{"formula": "BaSnHf2O6", "sg": "P4/mmm", "xc": "GGA-PBEsol", "calculated min. direct gap [eV]": 3.144}
{"formula": "cobalt monoboride", "sg": "No. 62", "case": "+2% uniaxial strain along [100]", "xc": "GGA-PBEsol", "strain energy [meV atom⁻¹]": 2.809, "stress along the uniaxial loading direction (positive for tension) [GPa]": 5.435}
{"formula": "palladium", "sg": "No. 225", "xc": "EAM (force field)", "polycrystalline shear modulus in the Voigt-Reuss-Hill approximation [GPa]": 49.38, "VRH-averaged elastic modulus E [GPa]": 136.6, "elastic stiffness c11 [GPa]": 232.8, "elastic stiffness c12 [GPa]": 175.7, "elastic stiffness c44 [GPa]": 71.30, "measured": "shear modulus = 43 GPa (polycrystal), Young's modulus = 115 GPa (fcc, 293 K, static), C11 = 227 GPa (fcc, 300 K), C12 = 176.04 GPa (single crystal, 300 K), C44 = 71.7 GPa (fcc, 298 K)"}
{"formula": "cesium hexabromostannate", "sg": "No. 225", "xc": "GGA-PBE", "bulk modulus K [GPa]": 8, "measured": "bulk modulus = 11 GPa (powder, synchrotron X-ray diffraction to 20 GPa)"}
{"formula": "LaIr3GeSi", "sg": "No. 191", "case": "-4.5% biaxial strain in the (0001) plane, other dimensions held", "xc": "GGA-PBEsol", "strain energy [meV atom⁻¹]": 113.3, "average of the two in-plane principal stresses (tension taken as positive) [GPa]": -26.26}
{"formula": "ordered CdSe0.5S0.25Te0.25", "sg": "No. 25", "case": "-1.5% uniaxial strain along [100]", "xc": "GGA-PBE", "remark": "doubtful: the gap is so narrow that the bands may be inverted", "hole conductivity effective mass (directional harmonic mean) [m_0]": 0.476}
{"formula": "Ga6P5As", "sg": "No. 156", "case": "+6.75% shear strain between [0001] and [1-100]", "xc": "r²SCAN", "strain energy [meV atom⁻¹]": 13.21, "shear stress component [GPa]": 3.022}
{"formula": "LiCoF4", "sg": "No. 14", "case": "+2% uniaxial strain along [100]", "xc": "GGA-PBEsol", "remark": "not the ground state", "maximum spin magnetic moment on a single atom [μ_B]": 3.102, "measured": "unstrained LiCoF4 (P21/c): ordered moment = 3.62 μB (for Co, 2 K, neutron powder diffraction)"}
{"formula": "anatase-type tin dioxide", "sg": "No. 141", "xc": "GGA-PBEsol", "lowest q = 0 optical phonon frequency ν_opt (minus sign if imaginary) [1/cm]": 145.9, "mean electronic dielectric constant ε_∞": 4.188, "directionally averaged long-wavelength refractive index": 2.047, "measured": "SnO2 (P42/mnm): refractive index = 2 (at 589 nm); SnO2 (rutile, P42/mnm): electronic permittivity = 4 (directional average)"}
{"formula": "chromium tribromide", "sg": "No. 148", "case": "-0.5% biaxial strain in the (0001) plane", "xc": "r2SCAN+rVV10", "maximum spin magnetic moment on a single atom [μ_B]": 3.040, "measured": "unstrained CrBr3 (rhombohedral layered, R-3): ordered moment = 2.74 μB (for Cr, 6 K, neutron powder diffraction)"}
{"formula": "ordered In0.25Ga0.75Sb", "sg": "No. 156", "xc": "GGA-PBEsol", "a [Å]": 4.382, "cell length c [Å]": 14.45, "ρ [g cm⁻³]": 5.604, "mean nearest-neighbour (NN) spacing [Å]": 2.672, "minimum first-shell distance around Ga [Å]": 2.650, "longest Ga–X distance (X = first-shell neighbor) [Å]": 2.671}
{"formula": "TaVSn2S6TeSe", "sg": "No. 156", "case": "+1.6% biaxial strain in the (0001) plane", "xc": "vdW-DF-cx", "magnetic moment per atom [μB per atom]": 0.10}
{"formula": "MoSi2-type Au2Al", "sg": "No. 139", "xc": "PBE+D3(BJ)", "mean atomic volume [Å³/atom]": 16.2}
{"formula": "ordered Hg0.5Zn0.5S0.75Se0.25", "sg": "No. 156", "xc": "GGA-PBEsol", "lowest q = 0 optical phonon frequency ν_opt (minus sign if imaginary) [1/cm]": 22.33}
{"formula": "Cd2Br3I", "sg": "P-6m2", "xc": "DFT-LDA", "ρ [g cm⁻³]": 4.792, "mean nearest-neighbour (NN) spacing [Å]": 2.679, "a [Å]": 4.673, "cell length c [Å]": 10.84, "avg. NN distance at the Cd site (5 neighbors) [Å]": 2.704}
{"formula": "ordered InAl0.5Ga0.5O3", "sg": "No. 146", "xc": "GLLB-SC", "hole conductivity effective mass (directional harmonic mean) [m_0]": 2.031}